## ordered Sn0.5Ge0.5S1.25Se0.75, free-standing 2D crystal
PBEsol results
remark: doubtful
electron affinity (EA): 5.5 eV

## tetragonal NaAlGe (P4/nmm), (1 0 0) surface plane, 10.5 Å film
RPBE results
density of states within about 0.2 eV of the Fermi energy: 0.182 states/eV per atom

## trigonal HfZrTiN3 (P3m1), neutral V(N) (next to 3 Hf and 3 Ti), 24-atom cell, from the pure elements
optB88-vdW results
remark: doubtful: it includes the strain energy of another functional's geometry
formation energy E_f: 3.6 eV

## monoclinic ordered SnPtS3.5Se0.5 (Cm)
LDA results
remark: doubtful: it includes the strain energy of another functional's geometry
ΔEf: -0.5 eV per atom

## B2 cobalt monoaluminide, (1 1 0) surface plane, 10.1 Å film
LDA results
WF: 5.1 eV

## In2Te5 (Cmc21)
PBEsol+D3 results
remark: doubtful: it includes the strain energy of another functional's geometry
ΔEf: -0.2 eV per atom
lab value: In2Te5 (phase not stated): formation enthalpy -175.3 kJ/mol (298.15 K)

## ScInAl2N4 (P2/m), neutral N vacancy (next to 3 Al, 1 In and 2 Sc), 32-atom cell, from the pure elements
MS2 results
remark: doubtful: it includes the strain energy of another functional's geometry
formation energy E_f: 3.7 eV

## trigonal ordered Hf0.5Zr0.5S1.5Se0.5 (P3m1), neutral V(S) (site 1 of 3), 24-atom cell
PBE results
remark: doubtful
total spin magnetic moment of the cell: 0.000 μB

## wurtzite copper(I) hydride, (10-10) surface plane, 12.2 Å film
HSE03 results
calculated Eg^dir: 1.762 eV

## triclinic Pb5CdS5Te (P1), neutral V(Pb) (site 5 of 5), 24-atom cell, from the pure elements
r2SCAN results
remark: doubtful: it includes the strain energy of another functional's geometry
formation energy E_f: 2.1 eV

## SrBiO2Br (Cmcm), (100) surface, 5.9 Å film
HSE06 results
calculated Eg^dir: 3.573 eV

## orthorhombic Fe3NiB2 (Fmm2)
LDA results
density of states within about 0.2 eV of the Fermi energy: 1.027 states/eV per atom
spin polarisation in the vicinity of the Fermi level: -28.87 %
largest atomic spin magnetic moment: 1.559 μB

## YPtBi (F-43m), neutral Bi interstitial, 24-atom cell, from the pure elements
PET-OMat-S+D3(BJ) (machine-learned potential) results
formation energy E_f: 3.6 eV

## monoclinic GeSi2 (C2/m)
PBE results
volume: 22 A^3/atom

## hexagonal TaC (tantalum monocarbide) (P6_3/mmc)
PET-MAD-S 1.6 (machine-learned potential) results
ΔEf: -0.6 eV per atom
lab value: TaC (Fm-3m): formation enthalpy -35 kcal/mol (298 K)

## wurtzite indium(III) phosphide (P6_3mc), (10-10) surface plane, 3.6 Å film
HSE06@PBE results
calculated VBM–CBM gap: 2.4 eV
lab value: InP (P63mc): band gap 1.42 eV (nanostructure, 300 K, photoluminescence)

## orthorhombic Ti3CN2 (Immm), (0 0 1) surface plane, 13.6 Å film
PET-OMat-S (machine-learned potential) results
surface energy γ: 2.5 J m-2

## monoclinic ordered Sn0.5Ge0.5Se0.75Te0.25 (Pm)
rev-vdW-DF2 results
conduction-band effective mass: 0.33 m_0

## alpha-molybdenum monoboride
PBEsol results
a-axis lattice constant: 3.104 angstrom
cell parameter along the c axis: 16.90 angstrom
density: 8.711 g/cm^3
average distance from each atom to its closest neighbor: 2.084 angstrom
shortest interatomic distance: 1.864 angstrom
lab value: a = 3.11, c = 16.95 Å (tetragonal), density 8.77 g/cm³ (α, tetragonal)

## monoclinic Cd9Zn2HgS12 (Cm)
PET-OMat-S (machine-learned potential) results
bulk modulus B0: 54 GPa

## Sn2S3Se (C2/m)
PBE+D3(BJ) results
calculated Eg^dir: 1.087 eV

## trigonal Cd2PCl (P3m1), (11-20) surface plane, 8.6 Å film
MACE-MPA-0+D3(BJ) (machine-learned potential) results
surface energy γ: 0.3 J m-2

## monoclinic Na9Sb2P (C2/m), Te(Sb), 1 in 4
PBEsol results
substitution energy E_sub: -0.4 eV

## orthorhombic MnNbO4 (Cmmm)
PBEsol results
a-axis lattice constant: 6.464 angstrom
lattice parameter b: 6.897 angstrom
cell parameter along the c axis: 2.955 angstrom

## GaAl5Sb5As (Pm)
mBJ results
calculated VBM–CBM gap: 1.1 eV

## rhombohedral ordered In0.5Ga0.5P0.25As0.75 (R3m), neutral H(i), 32-atom cell, from the pure elements
PET-OMat-S (machine-learned potential) results
formation energy E_f: 1.0 eV

## rhombohedral InGaSe3 (R3m)
PBE+D3(BJ) results
ΔEf: -0.5 eV per atom

## tetragonal Sc2GaBAl4N8 (I-4m2)
r2SCAN+rVV10 results
remark: doubtful: it includes the strain energy of another functional's geometry
ΔE_mix vs. P-42m ScGaAl2N4 and P-42m ScBAl2N4: 35.43 meV per atom

## α-Al2O3 (R-3c), (0001) surface, 10.8 Å film
PBE results
E_vac − E_VBM: 6.6 eV

## GaAlN2 (Pmn21)
PET-OMat-S (machine-learned potential) results
volume: 11 A^3/atom

## ZnCoBr4, free-standing 2D crystal
LDA results
magnetic moment: 0.5 μB per atom

## tetragonal GaAl2PAs2 (I-4m2), (1 0 0) surface plane, 4.0 Å film
HSE06@PBE results
calculated Eg^dir: 2.714 eV